| compound | space group | case | theory | remark | result | lab value |
|---|---|---|---|---|---|---|
| copper monoxide | - | 2D form | GGA-PBE | - | E_vac − E_F 5.0 eV | - |
| zinc blende gallium mononitride | No. 216 | - | GW (G₀W₀@LDA) | - | computed min. direct gap 3.067 eV | band gap = 3.3 eV (zincblende, 0 K) |
| fluorite-type nickel disilicide | - | - | GGA-PBEsol | - | N(E) within ~0.2 eV of E_F 0.298 states/eV per atom; mean Fermi speed 6.649 10⁵ m/s | - |
| rhombohedral ordered Ta0.4Nb0.6P | No. 166 | - | PET-MAD-S 1.6 (machine-learned potential) | - | lowest zone-centre optic mode frequency (negative when imaginary) 49.61 1/cm | - |
| monoclinic caustic soda | - | under biaxial strain of +1.5% in the (010) plane | CHGNet 0.3.0 (machine-learned potential) | - | cell volume per atom 12 A^3/atom | unstrained NaOH (P21/m): volume = 10.98 Å³/atom (diffraction) |
| PdNi5Sn2 | Pmm2 | +2.25% shear strain between [100] and [010] | MACE-MPA-0 (machine-learned potential) | - | elastic strain energy 1.290 meV per atom; shearing stress 1.354 GPa | - |
| LuLaRu6Si4 | P6/mmm | at 4.5 GPa | r²SCAN | - | N(E) within ~0.4 eV of E_F 0.745 states/eV per atom | - |
| hexagonal tantalum(IV) selenide | No. 194 | in the unit cell of TaS2 | DFT-LDA | - | N(E) within ~0.2 eV of E_F 0.649 states/eV per atom | - |
| rutile hafnium(IV) oxide | No. 136 | +3% axial strain along [110] at fixed cross-section | HSE03 | - | computed min. direct gap 5.157 eV | unstrained HfO2 (phase not stated): smallest direct gap = 5.9 eV |
| gamma-HAlO2 | No. 36 | under biaxial strain of +0.8% in the (010) plane | PBE+D3(BJ) | - | computed VBM–CBM gap 5.4 eV | - |
| NbF5 | I4/m | - | PBE+D3(BJ) | - | C33 228.5 GPa; C44 11.47 GPa; Poisson's ratio (Voigt–Reuss–Hill average) 0.204 | - |
| MgHgCl4 | P-4m2 | - | HSE06@PBE | - | computed min. direct gap 3.678 eV | - |
| hexagonal VAl intermetallic | No. 187 | - | GGA-PBEsol | - | density 4.553 g/cm3; mean nearest-neighbor separation 2.700 Å; lattice parameter a 2.738 Å; c 4.378 Å; V-site bond length averaged over the 12 nearest neighbours 2.719 Å | - |
| cubic Rb2SbNbO6 | No. 225 | - | r²SCAN | - | enthalpy of formation -2.2 eV/atom | - |
| rhombohedral Ba3Au2 intermetallic | No. 148 | under biaxial strain of +1% in the (0001) plane | GGA-PBEsol | - | ε_⊥ (normal to the (0001) plane) -0.999 % | - |
| HfTiWN3 | P3m1 | - | GGA-PBEsol | doubtful: it includes the strain energy of another functional's geometry | enthalpy of formation -1.5 eV/atom | - |
| hexagonal Nb4Sb2O | No. 187 | - | GGA-PBEsol | - | computed VBM–CBM gap 0.0 eV | - |
| monoclinic ordered SnS1.5Se0.5 | No. 8 | - | r2SCAN+rVV10 | - | cell volume per atom 24 A^3/atom | - |
| trigonal ordered HgS0.5Se0.5 | No. 156 | under biaxial strain of -2.4% in the (0001) plane | PBE+D3(BJ) | - | cell volume per atom 27 A^3/atom | - |
| cubic barium metatitanate | No. 221 | - | GW (G₀W₀@PBE) | - | computed VBM–CBM gap 3.0 eV | band gap = 3.41 eV (thermal gap from high-temperature equilibrium conductivity (above 600 C), conductivity minimum vs PO2) |
| Ge5Si3 | R3m | +0.75% uniaxial strain along [0001] | Tersoff (force field) | - | elastic strain energy 0.590 meV per atom; uniaxial stress (+ tensile, − compressive) 1.183 GPa | - |
| Hf3ZrO8 | P1 | - | GGA-PBEsol | - | longest Hf bond length in the first coordination shell 2.223 Å | - |
| Hg2TeS | R-3m | on the lattice of Pb2TeS | r²SCAN | - | N(E) within ~0.2 eV of E_F 0.621 states/eV per atom; mean Fermi speed 4.163 10⁵ m/s | - |
| tetragonal MgTe3 (magnesium telluride) | No. 113 | - | GGA-PBE | - | enthalpy of formation -0.3 eV/atom | - |